DFT results

formula	space group	system	theory	remark	calculated bandgap energy [eV]	experiment
CuInI4	C2/m	at 8 GPa	HSE06 hybrid DFT	-	0.24	-
MoNbSe5	P2_1/m, monoclinic	-	HSE06 hybrid DFT	-	0.00	-
Pt4Ag2InGa	P4/mmm	+2% biaxial strain in the (001) plane	MS-B86bl	-	0.00	-
Ga2CaSr2P4	P1, triclinic	-	HSE06 hybrid DFT	-	1.76	-
BiBa2PO6	Fm-3m, cubic	-	DFT (PBEsol)	-	2.65	-
C22H14N2O2S	C2/c, monoclinic	+1.6% (100) biaxial strain	PBE0-1/3	-	3.81	-
Co3FeSc2	R-3m, rhombohedral	-	TM	-	0.00	-
AgSrTeCl	P4/nmm, tetragonal	-	r2SCAN0	-	3.30	-
Al3BAs4	Cm, monoclinic	-	DFT (PBEsol)	-	0.72	-
Ca3BaO4	Cmmm, orthorhombic	-	TPSS	-	2.87	-
C4Br4S3	P-1, triclinic	pressure: 2 GPa	r2SCAN+D3(BJ)	-	1.35	-
γ-MnS	-	90° spin spiral	DFT (PBEsol)	doubtful: the gap is so narrow that the bands may be crossed or inverted	0.07	-
InS	Pnnm	+1.5% uniaxial strain along [001], other dimensions held	r2SCAN50	doubtful: a control may not isolate what it is meant to, or may not be quite as described	4.85	unstrained InS (Pnnm): band gap = 1.9 eV (single crystal, 300 K, optical measurements)
kesterite-type ZnCu2GeTe4	-	-	HSE06 hybrid DFT	-	0.55	-
orthorhombic Cu2GeSe3	Imm2, orthorhombic	-	r2SCAN meta-GGA	-	0.00	band gap = 0.8 eV
TiCoNi2	P4/mmm	-	PBEsol+DMFT	-	0.00	-